DFT results

AlGa2As3 [I-4m2, No. 119] by HSE06@PBE -> calculated energy gap 1.63 eV
cubic Laves phase Ni2Hf by TPSS -> mean density of states in a window of roughly ±0.2 eV centred on EF 0.632 states/eV per atom
InB3N4 [P-43m], -0.75% biaxial strain in the (001) plane by GW (G₀W₀@PBE) -> calculated energy gap 4.52 eV
TiS2 [I41/amd] by SevenNet-0 (machine-learned potential) -> average volume per atom 19.7 A^3/atom; vs measured: TiS2 (C2/m): volume = 39.12 Å³/atom (diffraction)
GaRuLa [P4/nmm, No. 129] by DFT (PBEsol) -> density 7.765 g/cc, mean nearest-neighbour distance 2.686 angstrom, lattice parameter a 4.441 angstrom, length of lattice vector c 6.715 angstrom, avg. NN distance at the Ga site (4 neighbors) 2.545 angstrom
NaN3 (sodium azide) [R-3m, No. 166], at p = 3 GPa by DFT (PBEsol) -> average volume per atom 13.2 A^3/atom
VHfGe2 [P4/mmm, No. 123] by DFT (PBE) (remark: not the ground state) -> mean density of states in a window of roughly ±0.2 eV centred on EF 0.891 states/eV per atom, ⟨vF⟩ 2.173 10⁵ m/s, spin polarization P close to the Fermi level 62.08 %, maximum site-projected spin moment 0.912 μ_B
rutile tin dioxide, under biaxial strain of +2.25% in the (001) plane by GW (G₀W₀@PBE) -> calculated lowest direct bandgap 2.153 eV; vs measured: unstrained SnO2 (P42/mnm): band gap = 3.6 eV (bulk)
W3Nb [Fm-3m, No. 225] by DFT (PBE) -> mean density of states in a window of roughly ±0.4 eV centred on EF 0.409 states/eV per atom
α-tin by DFT-LDA (remark: doubtful) -> mean density of states in a window of roughly ±0.2 eV centred on EF 0.053 states/eV per atom
2H-tin disulfide [P-3m1, No. 164], under biaxial strain of +1% in the (0001) plane by PET-MAD-S 1.6+D3(BJ) (machine-learned potential) -> E_strain 2.335 meV per atom, average in-plane stress (tensile positive) 1.610 GPa
CsCl-type MgRh [Pm-3m, No. 221] by DFT (PBE) -> average volume per atom 15.7 A^3/atom; vs measured: volume = 14.88 Å³/atom (diffraction)
fcc palladium, under biaxial strain of +0.75% in the (001) plane by GFN1-xTB (tight binding) -> E_strain -0.071 meV per atom, average in-plane stress (tensile positive) 0.164 GPa
wurtzite indium nitride [P6_3mc, No. 186], under biaxial strain of +1.5% in the (0001) plane by DFT (PBEsol) -> bulk modulus K 125 GPa; vs measured: unstrained InN (wurtzite, P63mc): bulk modulus = 125 GPa (X-ray diffraction)
MoWTaN3 [P3m1, No. 156] by DFT (PBEsol) -> bulk modulus K 377 GPa
LiI [Fm-3m] by DFT (PBEsol) -> lattice parameter a 5.901 angstrom, density 4.327 g/cc, mean nearest-neighbour distance 2.950 angstrom, shortest I–neighbor distance in the first coordination shell 2.950 angstrom, longest I–neighbour distance in the first coordination sphere 2.950 angstrom; vs measured: a = 6 Å (rock salt, X-ray diffraction), density = 4.06 g/cm³ (B1)
beta-nickel monoaluminide, at p = 2.5 GPa by r2SCAN meta-GGA -> average volume per atom 11.6 A^3/atom; vs measured: NiAl (Pm-3m) at ambient pressure: volume = 11.96 Å³/atom (diffraction)
Li2ZrN2 (lithium zirconium nitride) [P-3m1, No. 164], under biaxial strain of +0.8% in the (0001) plane by DFT (PBEsol) -> lattice parameter a 3.285 angstrom, length of lattice vector c 5.394 angstrom, density 4.385 g/cc, mean nearest-neighbour distance 2.118 angstrom, shortest N–neighbor distance in the first coordination shell 2.086 angstrom, longest N–neighbour distance in the first coordination sphere 2.243 angstrom; vs measured: unstrained Li2ZrN2 (P-3m1): a = 3.282, c = 5.46 Å
AlAg2Ni [F-43m, No. 216] by DFT-LDA -> E_f -0.08 eV per atom
Heusler AlPd2Hf [Fm-3m, No. 225] by DFT-LDA -> mean density of states in a window of roughly ±0.2 eV centred on EF 0.577 states/eV per atom, ⟨vF⟩ 4.695 10⁵ m/s
wurtzite aluminum nitride, -1.5% [11-20] uniaxial strain by HSE06 hybrid DFT -> calculated lowest direct bandgap 5.652 eV; vs measured: unstrained AlN (wurtzite, P63mc): band gap = 6.2 eV (298 K)
fluorite-type LaH2 [Fm-3m] by DFT (PBEsol) -> density 5.344 g/cc, mean nearest-neighbour distance 2.423 angstrom, lattice parameter a 5.595 angstrom, avg. NN distance at the La site (8 neighbors) 2.423 angstrom; vs measured: density = 5.14 g/cm³ (fcc), a = 5.646 Å (diffraction)
ordered Si0.5Sn0.5 [P3m1, No. 156] by GFN1-xTB (tight binding) -> average volume per atom 27.3 A^3/atom
Pd3Cu3Sn2 [P-6m2], on the lattice of Ni3Cu3Sn2 by AM05 -> mean density of states in a window of roughly ±0.2 eV centred on EF 0.372 states/eV per atom